BLYP predicts that PbSi₄O₉ [C2, No. 5] has a calculated lowest direct bandgap of 3.492 eV.
MACE-MPA-0+D3(BJ) (machine-learned potential) gives IrMnHfGe [F4̄3m, No. 216] a cell volume per atom of 15.0 Å³/atom.
GW (G₀W₀@r²SCAN) predicts that MoCl₆ [P3̄1m, No. 162] (under an applied pressure of 2 GPa) has a calculated lowest direct bandgap of 2.164 eV.
r2SCAN predicts that ZrPt [Pm3̄m, No. 221] has a density of 12.74 g/cm³, a ⟨d_NN⟩ of 2.894 Å, a lattice parameter a of 3.342 Å and an average distance from the Pt site to its 8 nearest neighbors of 2.894 Å. Measurements on it find a = 3.31 Å.
HSE06 predicts that LuCuO2 [R-3m] (-2.4% uniaxial strain along [1-100]) has a calculated lowest direct bandgap of 4.126 eV, a strain energy of 4.760 meV/atom and a tension-positive uniaxial stress of -3.974 GPa.
LDA predicts that Sr2ZrO2Se2 [I4/mmm] has a cell volume per atom of 19.4 Å³/atom.
PBEsol gives LiO (lithium peroxide) [Fm3̄m, No. 225] a calculated band gap of 0.00 eV. Measurements on LiO (P63/mmc) find an optical gap of 3.0 eV (powder, 295 K, UV/Vis diffuse reflectance).
AM05 predicts that AlCuSSe [Pc, No. 7] (P1 configuration, 50% heteroatomic pairs) has a hole eff. mass (directional harmonic avg.) of 0.640 m_0.